PBE+D3(BJ) run on HfPt2SeTe5 [P3m1] finished: energy of formation = -0.6 eV/atom
DFT (LDA) run on InB2N3 [No. 38] (remark: doubtful: it includes the strain energy of another functional's geometry) finished: energy of formation = -0.6 eV/atom
PET-OMat-S (machine-learned potential) run on LaCu2 [No. 191] finished: energy of formation = -0.2 eV/atom
DFT-PBE run on PbCdS2 [No. 31] finished: energy of formation = -0.5 eV/atom
DFT-PBEsol run on SnC2O6 [No. 21] finished: energy of formation = -0.9 eV/atom
PET-OMat-S (machine-learned potential) run on Fe5Co3Mn2 [No. 123] finished: energy of formation = 0.0 eV/atom
DFT-PBEsol run on Pb2SnTiO6 [No. 99] (remark: doubtful: it includes the strain energy of another functional's geometry) finished: energy of formation = -1.9 eV/atom
DFT-r2SCAN run on Ga2ZrWO8 [No. 38] (remark: doubtful: it includes the strain energy of another functional's geometry) finished: energy of formation = -2.3 eV/atom
DFT-PBE run on Ge2Pb3C3Sn2 [No. 156] finished: energy of formation = 0.9 eV/atom
DFT-r2SCAN run on Ni2AgCuSn4 [No. 10] finished: energy of formation = -0.1 eV/atom
PET-OMat-S (machine-learned potential) run on CoPt [No. 194] finished: energy of formation = 0.0 eV/atom; vs experiment: CoPt (P4/mmm): formation enthalpy -25 kJ/mol, or -0.13 eV/atom (thermochemical compilation)
MACE-MPA-0 (machine-learned potential) run on KLiNb2O6 [R3] finished: energy of formation = -2.6 eV/atom
optB88-vdW run on BaNiO3-type BaZrSe3 (remark: doubtful: it includes the strain energy of another functional's geometry) finished: energy of formation = -1.7 eV/atom
DFT-PBE run on Mn6SnGeC2 [No. 123] (remark: doubtful: it includes the strain energy of another functional's geometry) finished: energy of formation = 0.0 eV/atom
DFT-PBEsol run on SnSe2, nanosheet finished: energy of formation = -0.3 eV/atom
DFT-PBE run on Fe2CoNi [No. 123] finished: energy of formation = 0.0 eV/atom
DFT-PBEsol run on Fe3Ag [No. 221] finished: energy of formation = 0.4 eV/atom
PET-OMat-S (machine-learned potential) run on Ti3Hf3Al2C4 [P-3m1] finished: energy of formation = -0.8 eV/atom
PET-OMat-S (machine-learned potential) run on TiMo [Cmmm] finished: energy of formation = -0.1 eV/atom
MACE-MPA-0 (machine-learned potential) run on Fe4Co4CN [No. 123] finished: energy of formation = 0.1 eV/atom
PET-MAD-S 1.6 (machine-learned potential) run on SbNbCl8 [Cmmm] (remark: doubtful: it includes the strain energy of another functional's geometry) finished: energy of formation = -1.1 eV/atom
PET-OMat-S (machine-learned potential) run on B4NPSb2 [No. 160] finished: energy of formation = 0.5 eV/atom
rev-vdW-DF2 run on Cs2Pb2ClBr5 [No. 42] (remark: doubtful: it includes the strain energy of another functional's geometry) finished: energy of formation = -1.6 eV/atom
DFT-r2SCAN run on Ti2MoNbRu4 [Pmmm] finished: energy of formation = -0.4 eV/atom
PBE+U run on Sr2Dy2V4O11 [No. 65] finished: energy of formation = -2.9 eV/atom
DFT-PBEsol run on Co4Pd3Ni [No. 38] finished: energy of formation = 0.1 eV/atom
revPBE run on TiF2 [No. 225] (remark: doubtful: it includes the strain energy of another functional's geometry) finished: energy of formation = -2.5 eV/atom
SevenNet-0 (machine-learned potential) run on PbHg2ZnTe4 [No. 25] finished: energy of formation = -0.3 eV/atom
DFT-PBE run on InSb finished: energy of formation = -0.1 eV/atom; vs experiment: formation enthalpy -7.44 kcal/mol, or -0.161 eV/atom (298 K)
DFT-PBE run on ordered Hg0.4Zn0.6O [No. 160] finished: energy of formation = -0.9 eV/atom
DFT-PBEsol run on AuIn8Sb [C222] finished: energy of formation = 0.0 eV/atom
DFT-PBE run on HfCo3C4 [No. 176] finished: energy of formation = 0.4 eV/atom